DFT results

When BaAl2HfO6 in P4/mmm (at 7.5 GPa) is calculated with CHGNet 0.3.0 (machine-learned potential), the volume is 10.3 Å³ per atom.

When W2TiReS8 in P3m1 (+2% uniaxial strain along [11-20], other dimensions held) is calculated with GGA-PBEsol, the net magnetic moment is 0.03 μB per atom.

We ran GGA-PBEsol on ordered Ge0.25Si0.75O2 in P3 and found that its lattice constant a is 5.083 Å, its lattice constant c is 8.753 Å, its density is 2.416 g/cm³ and its mean distance to the nearest neighbour is 1.626 Å.

We ran PW91 on rutile PbO2 (-3% uniaxial strain along [001]) and found that its volume is 15.3 Å³ per atom. Experimentally, unstrained PbO2 (P42/mnm) has a volume of 13.87 Å³/atom (diffraction).